DFT results

DD-RSH-CAM run on orthorhombic Ca3BrCl5 in Amm2 finished: calculated minimum direct band gap = 7.915 eV
HISS+SOC run on rhombohedral Ge3Si in R-3m finished: calculated minimum direct band gap = 1.301 eV
HSE06@PBE run on rhombohedral KAsF6 in R-3 finished: calculated minimum direct band gap = 7.806 eV
PBE0 run on trigonal AlInWO6 in P312 finished: calculated minimum direct band gap = 4.691 eV
HSE06 run on rhombohedral Li3VS3Se in R3m finished: calculated minimum direct band gap = 3.158 eV
TM run on rhombohedral Cd3ZnSTe3 in R3m, +1.5% biaxial strain in the (11-20) plane finished: calculated minimum direct band gap = 0.355 eV
HSE06 run on rhombohedral Ga2Al2P3As in R3m finished: calculated minimum direct band gap = 2.344 eV
DD-r2SCANH run on monoclinic Sc3In3Ga2N8 in P2/m, +1.2% biaxial strain in the (010) plane finished: calculated minimum direct band gap = 2.573 eV
rVV10 run on triclinic NS2O in P-1, at 6 GPa finished: calculated minimum direct band gap = 1.823 eV
HSE06 run on rhombohedral MgCdO2 in R3m, at 8 GPa finished: calculated minimum direct band gap = 2.236 eV
PBEsol+D3(BJ) run on KTlS2 in P-6m2 finished: calculated minimum direct band gap = 1.967 eV
RS-DDH run on tetragonal CsKS in P4_2/mmc finished: calculated minimum direct band gap = 3.779 eV
BLYP+D3(BJ) run on monoclinic ZnCdSSe in Cm, +1% biaxial strain in the (001) plane, other dimensions held finished: calculated minimum direct band gap = 1.111 eV; vs measured: Cd0.5Zn0.5S0.5Se0.5 (wurtzite, P63mc): band gap = 2.45 eV (film, 300 K, optical transmission)
HSE06 run on monoclinic Li2CdSiSe2STe in Cm, +2.4% biaxial strain in the (001) plane finished: calculated minimum direct band gap = 2.510 eV
HSEsol run on tetragonal Mg2ZnSe2Te in I-4m2, on the lattice of Cd2ZnSe2Te finished: calculated minimum direct band gap = 2.287 eV
HSE06 run on Cu2ZnGeTe4 in I-4 finished: calculated minimum direct band gap = 0.841 eV